Calculated properties

NaLiCoS2 in Cm
functional: evGW@r2SCAN
calculated energy band gap: 3.57 eV

ordered In<sub>0.6</sub>Ga<sub>0.4</sub>Sb in I-4m2
functional: hybrid DFT (HSE06)
calculated energy band gap: 0.28 eV

PbSc<sub>2</sub> in P4/nmm, in the Sc<sub>2</sub>Sb lattice
functional: DFT (r2SCAN)
calculated energy band gap: 0.00 eV

C<sub>3</sub>NbV<sub>2</sub>W in R3m
functional: hybrid DFT (HSE06)
calculated energy band gap: 0.00 eV

willemite-type zinc orthogermanate, under uniaxial strain of -3% in the [0001] direction, other dimensions fixed
functional: r2SCAN-L
calculated energy band gap: 2.40 eV
expt.: unstrained Zn2GeO4 (R-3): band gap 4.68 eV

In5GaAlP7 in No. 160, +2.4% biaxial strain in the (0001) plane
functional: hybrid DFT (HSE06)
remark: doubtful: the k-points may have missed a band edge, or a crossing of bands
calculated energy band gap: 1.22 eV

Ag<sub>2</sub>O<sub>7</sub>P<sub>2</sub> in C2/m
functional: BEEF-vdW
remark: doubtful: the gap is so narrow that the bands may be crossed or inverted
calculated energy band gap: 0.02 eV

AsScTi<sub>2</sub> in Cmcm
functional: hybrid DFT (HSE06)
calculated energy band gap: 0.00 eV

C<sub>8</sub>H<sub>6</sub>N<sub>2</sub>O<sub>2</sub>S<sub>4</sub> in P-1, pressurized to 1.5 GPa
functional: HISS
calculated energy band gap: 1.92 eV

tungsten hemiboride (W<sub>2</sub>B) in I4/mcm, +1.8% [001]/[100] shear strain
functional: SG4
calculated energy band gap: 0.00 eV
expt.: unstrained W2B (I4/mcm): band gap 0 eV (a metal, no gap)

SeTe<sub>2</sub> in P-3m1
functional: DFT (LDA)
calculated energy band gap: 0.00 eV

KMgBiI6 in P312, +1% biaxial strain in the (0001) plane
functional: r2SCANh
calculated energy band gap: 3.69 eV

indium metal (In) in R-3m
functional: SOGGA
calculated energy band gap: 0.00 eV
expt.: In (phase not stated): band gap 0 eV (a metal, no gap)

As<sub>2</sub>In<sub>3</sub>P in Immm
functional: r2SCAN+D4
calculated energy band gap: 0.00 eV
expt.: As2In3P (alloy, F-43m): band gap 0.7 eV (0 K, transmission edge and photoluminescence)

Ba<sub>2</sub>CaNbS<sub>6</sub> in C2/m
functional: TM
calculated energy band gap: 0.00 eV

carbon (C) in Cmcm
functional: HSE06@PBE
calculated energy band gap: 3.96 eV
expt.: C (phase not stated): band gap 5.5 eV (293 K, insulating carbon)